Computed values

Crystal; Space group; Case; Theory; Remark; Result; measured
BaSnZrTiO6; #99; (001) plane strained biaxially by -2.25%; r2SCAN; -; "harmonic mean of the directional hole effective masses 0.681 mₑ; strain energy per atom 7.591 meV atom⁻¹; mean in-plane normal stress in the tension-positive convention -3.911 GPa"; -
Al4CN2Se; #121; -; r2SCAN; doubtful; harmonic mean of the directional hole effective masses 0.678 mₑ; -
caesium hexafluoroosmate(V); #166; [1-100] axis strained uniaxially by +0.5%; HSE06; doubtful; harmonic mean of the directional hole effective masses 8.511 mₑ; -
SrSn3Ti4O12; #38; -; r2SCAN; doubtful; harmonic mean of the directional hole effective masses 0.875 mₑ; -
Ca3Al3Sn2VO14; P321; -; PBEsol; doubtful; harmonic mean of the directional hole effective masses 1.685 mₑ; -
ScInGaAlAs4; #6; 1 GPa; r2SCAN; -; harmonic mean of the directional hole effective masses 0.190 mₑ; -
C5H5NO3S; #14; 6 GPa; vdW-DF-C09; doubtful; harmonic mean of the directional hole effective masses 5.774 mₑ; -
C40H42; P-1; -; mBEEF; -; harmonic mean of the directional hole effective masses 4.156 mₑ; -
carbon dioxide; #136; 1 GPa; r²SCAN+D3(BJ); doubtful: two programs disagree under rVV10; harmonic mean of the directional hole effective masses 2.690 mₑ; -
Ga6P4SbAs; C222; -; vdW-DF-C09; -; harmonic mean of the directional hole effective masses 0.131 mₑ; -
C2H4N2S2; #14; 2 GPa; LDA; doubtful; harmonic mean of the directional hole effective masses 2.261 mₑ; -
CaB4O7; Cmcm; +2.4% biaxial strain in the (001) plane; mBJ; -; harmonic mean of the directional hole effective masses 3.422 mₑ; -
LaFCl2; #160; +1.5% axial strain along [1-100] at fixed cross-section; rSCAN; -; harmonic mean of the directional hole effective masses 1.342 mₑ; -
C5H5Cl3Ti; #11; 2 GPa; r²SCAN+D3(BJ); doubtful; harmonic mean of the directional hole effective masses 3.977 mₑ; -
PdTl2F6; #164; -; r2SCAN; -; "harmonic mean of the directional hole effective masses 1.527 mₑ; Hill-averaged shear modulus G_H 12.67 GPa; E_VRH 33.90 GPa; elastic tensor component C11 57.88 GPa; elastic tensor component C12 31.68 GPa"; -
Cs2GeClBr3; #71; (001) plane strained biaxially by -1%; vdW-DF-C09; -; harmonic mean of the directional hole effective masses 0.192 mₑ; -
Cs2CdZnF6; #225; -; HSE06; doubtful; harmonic mean of the directional hole effective masses 1.067 mₑ; -
ordered HfS1.5Se0.5; #8; -; r²SCAN+D3(BJ); -; harmonic mean of the directional hole effective masses 0.744 mₑ; -
bismuth oxyselenide; #139; +1.5% axial strain along [100] at fixed cross-section; PBEsol; doubtful: the gap is so narrow that the bands may be inverted; harmonic mean of the directional hole effective masses 0.467 mₑ; unstrained Bi2O2Se (I4/mmm): hole mass = 0.3 m_e (single crystal, transverse, ARPES)
calcium metaborate; #66; -; SCAN; doubtful; harmonic mean of the directional hole effective masses 1.369 mₑ; -
Sn4GeSSe9; #8; -; AK13; -; harmonic mean of the directional hole effective masses 0.524 mₑ; -
K2SCl4Br2; #139; -; HLE16; -; harmonic mean of the directional hole effective masses 2.132 mₑ; -
C4H12Br4FeAs; #216; sheared by +1.5% between the [001] and [110] axes; rVV10; -; "harmonic mean of the directional hole effective masses 1.053 mₑ; largest local magnetic moment (spin contribution) 3.673 μ_B; strain energy per atom 0.058 meV atom⁻¹; shear component of the stress tensor 0.083 GPa"; -
YSc4InN6; #156; -; r2SCAN; -; "harmonic mean of the directional hole effective masses 0.413 mₑ; Hill-averaged shear modulus G_H 135.6 GPa; E_VRH 331.6 GPa; elastic tensor component C11 398.4 GPa; elastic tensor component C12 108.0 GPa"; -